Simulation summary

At the PBEsol level, the (010) facet of monoclinic RhAsTe (P2_1/c) (6.2 Å thick) shows a valence band maximum below the vacuum level of 4.7 eV. At the r²SCAN level, the (10-10) facet of trigonal LiRhSe2 (P-3m1) (13.0 Å thick) shows a theoretical minimum direct band gap of 0.420 eV. According to r²SCAN, monoclinic Rb4Na2BiAs (C2/m) has an aggregate shear-wave velocity V_S of 1.516 km s⁻¹ and a Debye characteristic temperature from elastic data of 146.9 K. At the PET-MAD-S 1.6 (machine-learned potential) level, a substitutional bromine impurity at the boron site in hexagonal Pt2B (P6_3/mmc) (1 in every 8 substituted) shows a substitutional energy of 4.8 eV. At the HSE06 level, hexagonal HfNi6Ge6 (P6/mmm) (remark: doubtful: it includes the strain energy of another functional's geometry) shows a formation energy per atom of -0.4 eV atom⁻¹. At the r2SCAN+D3(BJ) level, a substitutional nitrogen impurity at the oxygen site (2-fold site) in orthorhombic PdHgRh2O6 (Cmmm) (1 in every 18 substituted) shows a substitutional energy of 2.6 eV. At the r²SCAN level, W substituting for Nb in HfNb2C3 (P-3m1) (1 in 8) shows a N(E) within ~0.4 eV of E_F of 0.296 states/eV per atom. According to mBEEF, a neutral hydrogen interstitial in tetragonal Zr5TaSi4 (P4/m) (supercell size: 30 atoms, reference: pure elements) (remark: doubtful: it includes the strain energy of another functional's geometry) has an E_form of -0.8 eV. At the r2SCAN+SOC level, a neutral vacant indium site (site 1 of 2) in monoclinic La2YIn3Te6 (C2/m) (supercell size: 36 atoms, reference: pure elements) (remark: doubtful: it includes the strain energy of another functional's geometry) shows an E_form of 0.3 eV. At the HSE06 level, a (0001) slab of Ta2Nb5 (film thickness ~13 Å, {111}-oriented with respect to the parent cubic axes, Mo in place of the outermost Ta) shows a N(E) within ~0.2 eV of E_F of 1.017 states/eV per atom. At the r2SCAN+rVV10 level, KH2PO4 (Fdd2) shows a theoretical largest spacing between adjacent energy levels near the Fermi level of 6.016 eV and a theoretical energy of the lowest unoccupied state relative to the highest occupied state of 6.016 eV. When KH2PO4 (tetragonal paraelectric, I-42d) is measured, the band gap is 7.6 eV. At the HSE06 level, a neutral tellurium-on-selenium antisite defect (site 2 of 5) in a sheet of In5GaTeSe5 (supercell size: 36 atoms, reference: pure elements) (remark: doubtful: it includes the strain energy of another functional's geometry) shows an E_form of 0.3 eV. According to MACE-MPA-0 (machine-learned potential), a substitutional boron impurity at the silicon site (site 4 of 4) in monoclinic TiSi4C5 (Cm) (1 in every 12 substituted) has a substitutional energy of 1.9 eV. At the HSEsol level, a sheet of PbZnSeTe (P3m1) (2 layers) (remark: doubtful) shows a valence band maximum below the vacuum level of 5.9 eV. At the PBEsol level, a neutral vacant cesium site in tetragonal Cs2SeF2Cl4 (I4/mmm) (supercell size: 36 atoms, reference: pure elements) shows an E_form of 5.0 eV. At the HSE06 level, a neutral Si-on-Sn antisite (next to 4 Si) in Sn2Ge3Si7 (Pm) (24-atom cell, from the pure elements) (remark: doubtful: it includes the strain energy of another functional's geometry) shows an E_form of -0.3 eV. According to PBEsol, the (110) facet of orthorhombic AuCu2Zn (Pmm2) (10.8 Å thick) has a theoretical energy gap of 0.0 eV. According to HSE06, Cl substituting for Se in Co2AuSe4 (I41/amd) (1 in 16) has a N(E) within ~0.4 eV of E_F of 0.244 states/eV per atom. According to HSE06, Sb substituting for S in chalcopyrite CuGaS2 (I-42d) (1 in 16) (remark: doubtful: it includes the strain energy of another functional's geometry) has a substitutional energy of 2.5 eV. According to HSE06, the (010) facet of orthorhombic ScZrZn3 (Cmcm) (12.7 Å thick) has a N(E) within ~0.2 eV of E_F of 0.545 states/eV per atom. At the PBEsol+DMFT level, cubic Sc2Co6B (Fm-3m) shows a long-time d-shell moment in the paramagnet (maximum over sites) of 0.309 Bohr magnetons and a largest instantaneous d-shell magnetic moment of 1.441 Bohr magnetons. According to r2SCAN+rVV10, the (100) surface of CaRhGa3 (I4mm) (12.6 Å film) (remark: doubtful: the cell's symmetry or starting geometry may have kept it from a lower structure) has a N(E) within ~0.2 eV of E_F of 0.513 states/eV per atom. At the r²SCAN level, Al substituting for Zn in SrNiCuZn (R3m) (1 in 8) shows a N(E) within ~0.4 eV of E_F of 0.482 states/eV per atom. At the HISS level, a substitutional tantalum impurity at the silver site in monoclinic AgNCO (P2_1/m) (1 in every 8 substituted) shows a theoretical energy of the lowest unoccupied state relative to the highest occupied state of 1.483 eV, a net spin magnetic moment per cell of 2 Bohr magnetons and a highest spin moment of any atom of 0.797 Bohr magnetons. At the MS0 level, Ag2CdSiS3Se (Cm) (remark: doubtful: it includes the strain energy of another functional's geometry) shows a formation energy per atom of -0.4 eV atom⁻¹. According to WC, a substitutional cobalt impurity at the nickel site in tetragonal NiSi2 (I4/mmm) (biaxial ε_∥ = -0.75% on (001), doping level 1/8) has a N(E) within ~0.4 eV of E_F of 0.255 states/eV per atom. According to HSE06, cubic Cr2Al3 (P4_132) has a N(E) within ~0.4 eV of E_F of 0.516 states/eV per atom. At the optB88-vdW level, tetragonal ScRuPtSn (I-4m2) shows a theoretical energy gap of 0.0 eV. According to BEEF-vdW, orthorhombic Zr3CN (Imm2) has a N(E) within ~0.4 eV of E_F of 0.445 states/eV per atom and a mixing enthalpy with respect to Immm Zr3N2 and Immm Zr3C2 of -23.61 meV atom⁻¹. At the SevenNet-l3i5 (machine-learned potential) level, the (110) surface of Mg2NF (I41/amd) (8.9 Å film) shows a surface energy γ of 1.8 J/m2. According to PBEsol, Ti2HfIr2CoAl2 (P-4m2) has a theoretical energy gap of 0.0 eV. According to HSE06, a neutral germanium-on-phosphorus antisite defect in cubic Ge3P4 (P-43m) (germanium-rich, 28 atoms/cell) (remark: doubtful: it includes the strain energy of another functional's geometry) has an E_form of 1.0 eV.